PET-OMAD-S (machine-learned potential) gives trigonal Be3Cd3S5Se (P3m1, trigonal) a softest optical mode frequency at q = 0 (negative if unstable) of 27.86 cm^-1, a direction-averaged lattice contribution to the thermal conductivity at room temperature of 5.189 W m⁻¹ K⁻¹, a lattice contribution to the thermal conductivity normal to the c axis at room temperature of 6.503 W m⁻¹ K⁻¹, a phonon thermal conductivity along the c-axis at room temperature of 2.562 W m⁻¹ K⁻¹ and an average lattice thermal conductivity of the isotopically pure crystal at room temperature of 5.398 W m⁻¹ K⁻¹.
DFT-r2SCAN predicts that tetragonal HfNbCu2Si4 (P4mm, tetragonal) has a ρ(300 K) of 20.0 uOhm cm.
r2SCAN+D3(BJ) predicts that tetragonal LuOI (lutetium oxyiodide) (P4/nmm, tetragonal) (remark: without LO-TO splitting) has a highest Γ-point phonon frequency of 551 cm^-1.
DFT-r2SCAN predicts that monoclinic Sr3Al2As3P (C2, monoclinic) (uniaxially strained by +2.4% along [100]) has a mean atomic volume of 26.8 Å3/atom.
MS1 gives rutile-type ruthenium dioxide (+1.5% (110) biaxial strain) a DOS near EF (about ±0.2 eV) of 0.429 states/eV per atom, an E_strain of 8.978 meV atom⁻¹ and a mean biaxial stress (tension positive) of 9.483 GPa.
TASK gives tetragonal B7N5P2 (I-4m2, tetragonal) (remark: doubtful) a direction-averaged hole mass mh (harmonic mean) of 0.370 m₀.
DFT (LDA) gives cubic CaO (calcium oxide) (Pm-3m, cubic) an E − E_rocksalt of 445.3 meV atom⁻¹.
PET-OMat-S (machine-learned potential) predicts that cubic MgGaBi (F-43m, cubic) has a mean atomic volume of 27.5 Å3/atom.
DFT-PBEsol gives orthorhombic Sr2Bi2O7 (Imma, orthorhombic) a mean atomic volume of 15.1 Å3/atom.
r2SCAN+rVV10 gives trigonal TlGaTe2 (thallium gallium telluride) (P3m1, trigonal) (remark: without LO-TO splitting) a highest Γ-point phonon frequency of 229 cm^-1.
DFT-HSE06 predicts that tetragonal MoMnAl (I4mm, tetragonal) has a K0 of 212 GPa.
DFT-r2SCAN predicts that scheelite-type yttrium orthovanadate has a K0 of 155 GPa. When it is measured, the bulk modulus is 138 GPa (powder, high-pressure XRD).
DFT-r2SCAN gives Rb2LiBi (Cmcm) a theoretical energy gap of 0.76 eV.
DFT-r2SCAN gives rhombohedral ZrTi3Mo6Cr2 (R3m, rhombohedral) a mean atomic volume of 16.3 Å3/atom.
AFQMC gives rhombohedral ordered BaS0.5Te0.5 (R-3m, rhombohedral) a cohesive energy of 4.523 eV atom⁻¹.
DFT-r2SCAN predicts that orthorhombic MgYNO (Pmc2_1, orthorhombic) has a me* of 0.32 m₀.
DFT-r2SCAN gives FrK4Br5 (Immm) (+3.6% uniaxial strain along [010]) an E_strain of 4.370 meV atom⁻¹ and a tension-positive uniaxial stress of 0.904 GPa.
revTPSS predicts that orthorhombic Ta3Au (Cmmm, orthorhombic) has a DOS near EF (about ±0.2 eV) of 0.766 states/eV per atom and an average Fermi velocity of 4.031 10⁵ m/s.
DFT-HSE06 gives KBr2 (C2/m) (+1.5% biaxial strain in the (100) plane) a theoretical direct band gap of 3.418 eV, an E_strain of 0.244 meV atom⁻¹ and a mean biaxial stress (tension positive) of 0.179 GPa.
HSE06+BSE predicts that Ba2ZrPbO6 (Fm-3m) has a n at 589 nm including e–h interaction of 2.227.
DFT-r2SCAN predicts that W3MoN4 (P-6m2) has a mean atomic volume of 10.2 Å3/atom.
rVV10 predicts that trigonal Sn4HfS4Se6 (P3m1, trigonal) has a direction-averaged hole mass mh (harmonic mean) of 0.699 m₀, a shear modulus (VRH average) of 18.87 GPa, a Hill Young's modulus EH of 48.04 GPa, an elastic stiffness coefficient c11 of 105.0 GPa and an elastic stiffness coefficient c12 of 28.94 GPa.
DFT-r2SCAN gives tetragonal LaIrGe2Si (I4mm, tetragonal) a DOS near EF (about ±0.2 eV) of 0.306 states/eV per atom, a ħω_p (directional average) of 4.150 eV, a free-carrier plasma energy in the ab plane of 3.953 eV, a free-carrier plasma energy in the c direction of 4.517 eV, a bulk resistivity × MFP, directional mean of 19.41 10⁻¹⁶ Ω m² and a basal-plane resistivity scaling figure of merit (ρ0λ) of 22.04 10⁻¹⁶ Ω m².
HSE06+D3(BJ) predicts that trigonal TiSnS2Se2 (P-3m1, trigonal) (at 6 gigapascals) has a DOS near EF (about ±0.2 eV) of 0.075 states/eV per atom.
rev-vdW-DF2 gives 3R-MoSe2 (R3m) (+0.75% uniaxial strain along [11-20]) a mean atomic volume of 20.6 Å3/atom.
DFT-r2SCAN gives orthorhombic MnWB4 (Immm, orthorhombic) (remark: doubtful) a formation energy per atom of -0.21 eV atom⁻¹.
PET-MAD-S 1.6+D3(BJ) (machine-learned potential) gives MgInAlO4 (R3m) (+3% uniaxial strain along [0001], other dimensions held) an E_strain of 8.544 meV atom⁻¹ and a tension-positive uniaxial stress of 8.014 GPa.
PET-OMat-S+D3(BJ) (machine-learned potential) predicts that monoclinic NaAlSe2 (C2/c, monoclinic) (+0.8% (001) biaxial strain) (remark: doubtful: it relaxed to a cell whose proportions differ from the given one's by over 8%) has a softest optical mode frequency at q = 0 (negative if unstable) of 87.35 cm^-1.
DFT-HSE06 predicts that cubic MnCo (Pm-3m, cubic) (under biaxial strain of +3.6% in the (110) plane, other dimensions fixed) has a net magnetization of 2.90 μ_B/atom.
DFT-r2SCAN predicts that tetragonal ordered BeS0.5Se0.5 (I-42d, tetragonal) has an elastic stiffness coefficient c13 of 58.77 GPa, an elastic stiffness coefficient c33 of 148.6 GPa, an elastic stiffness coefficient c44 of 78.01 GPa, a νH of 0.215, an aggregate compressional wave velocity VP of 7.119 km/s and a shear sound speed (polycrystalline) of 4.291 km/s.
SevenNet-l3i5 (machine-learned potential) gives LiIrTe2 (P-3m1) (remark: without LO-TO splitting) a highest Γ-point phonon frequency of 259 cm^-1.
DFT-r2SCAN gives Ba2V3O9 (P21) a net magnetization of 0.07 μ_B/atom.